Simulation summary

rev-vdW-DF2 gives 2H-SnS2 (P-3m1) (-1% uniaxial strain along [1-100]) (remark: without LO-TO splitting) a highest zone-center phonon of 330 cm-1. When unstrained SnS2 (P-3m1) is measured, the highest zone-centre phonon is 339 cm⁻¹ (single crystal, room-temperature far-infrared reflectivity).
MACE-MPA-0 (machine-learned potential) predicts that CdHgSeTe (Pm) (ε_[001] = +1.6%, uniaxial) (remark: without LO-TO splitting) has a highest zone-center phonon of 158 cm-1.
Stillinger-Weber (force field) gives Hg2CdSeTe2 (Cm) (remark: without LO-TO splitting) a highest zone-center phonon of 221 cm-1.
DFT (LDA) predicts that TiTa4 (R-3m) (remark: without LO-TO splitting) has a highest zone-center phonon of 203 cm-1.
DFT (LDA) predicts that AgCuZnSnTe4 (I-4) (remark: without LO-TO splitting) has a highest zone-center phonon of 198 cm-1.
DFT-r2SCAN gives Zn2Si2PAs3 (C2) (+3% biaxial strain in the (001) plane) (remark: without LO-TO splitting) a highest zone-center phonon of 420 cm-1.
DFT-PBEsol gives Pb2Ge2SeSTe2 (Pm) (remark: without LO-TO splitting) a highest zone-center phonon of 201 cm-1.
Stillinger-Weber (force field) gives wurtzite CdS (P63mc) (-2.25% uniaxial strain along [1-100], other dimensions held) (remark: without LO-TO splitting) a highest zone-center phonon of 391 cm-1. In experiments on CdS (F-43m), the highest zone-centre phonon is 246 cm⁻¹ (film, 4.1 nm, 100 K, in situ resonant Raman).
DFT-r2SCAN predicts that Sr3BAsO3 (P6_3/mmc) (remark: without LO-TO splitting) has a highest zone-center phonon of 1234 cm-1.
PET-OMAD-S (machine-learned potential) predicts that In3BP4 (P-4m2) (remark: without LO-TO splitting) has a highest zone-center phonon of 572 cm-1.
SOGGA gives Heusler MnPd2In ((001)-plane biaxial strain: +1.5%) (remark: without LO-TO splitting) a highest zone-center phonon of 198 cm-1.
DFT-HSE06 predicts that BaSrPb2O6 (barium strontium lead oxide) (Imm2) (remark: without LO-TO splitting) has a highest zone-center phonon of 651 cm-1.
DFT-HSE06 predicts that RbBrF6 (rubidium hexafluorobromate) (R-3m) ((10-10)-plane biaxial strain: +1.5%) (remark: without LO-TO splitting) has a highest zone-center phonon of 594 cm-1. Experiment gives unstrained RbBrF6 (R-3) a highest zone-centre phonon of 564 cm⁻¹ (powder, Raman spectroscopy at room temperature).
PET-OMat-S (machine-learned potential) gives Be4CdTe5 (beryllium cadmium telluride) (I-4m2) (remark: without LO-TO splitting) a highest zone-center phonon of 506 cm-1.
r2SCAN+D3(BJ)-ATM gives LuCuOTe (P4/nmm) (remark: without LO-TO splitting) a highest zone-center phonon of 524 cm-1.
DFT-PBEsol predicts that MgCu2S2Se (I-4m2) (remark: without LO-TO splitting) has a highest zone-center phonon of 346 cm-1.
HISS gives ZnTeO4 (P2/c) (at the lattice parameters of ZnWO4) (remark: without LO-TO splitting) a highest zone-center phonon of 849 cm-1.
PET-OMat-S (machine-learned potential) predicts that CaPb2SnTe4 (calcium lead tin telluride) (P2/m) (+2.4% [001] uniaxial strain, lateral dimensions fixed) (remark: without LO-TO splitting) has a highest zone-center phonon of 153 cm-1.
DFT-PBEsol predicts that Ti2NbAl3 intermetallic (Cmmm) (remark: without LO-TO splitting) has a highest zone-center phonon of 320 cm-1.
MACE-MPA-0 (machine-learned potential) predicts that CdZnSn2As4 (I-4) (at 6 GPa) (remark: without LO-TO splitting) has a highest zone-center phonon of 256 cm-1.
PET-OMat-S (machine-learned potential) gives ZnScSe2 (R-3m) (on the lattice of MgScSe2) (remark: without LO-TO splitting) a highest zone-center phonon of 278 cm-1.
DFT-r2SCAN gives InAl6Sb3As4 (C2/m) (under 4 GPa pressure) (remark: without LO-TO splitting) a highest zone-center phonon of 291 cm-1.
DFT-PBEsol predicts that Zn2HgSe2Te (Cm) (remark: doubtful: it relaxed to a cell whose proportions differ from the given one's by over 8%; without LO-TO splitting) has a highest zone-center phonon of 209 cm-1.
rev-vdW-DF2 gives KRhSe2 (potassium rhodium selenide) (R3m) (remark: without LO-TO splitting) a highest zone-center phonon of 227 cm-1.